Computed values

## ZrTa2Fe3 [P4/mmm]
PET-OMat-S (machine-learned potential) results
bulk modulus B0: 185 GPa

## Sn3Nb2SSe9 [P3m1, trigonal]
rev-vdW-DF2 results
electronic DOS in a window of about ±0.4 eV centered on the Fermi energy: 0.321 states/eV per atom

## Ti2Sn [P6_3/mmc, hexagonal]
HISS results
cell volume per atom: 17.7 Å³/atom
measured: volume = 17.81 Å³/atom (diffraction)

## SrCaP4 [C2], at 2 GPa
PET-OMat-S (machine-learned potential) results
remark: doubtful: it relaxed to a cell whose proportions differ from the given one's by over 8%
cell volume per atom: 21.4 Å³/atom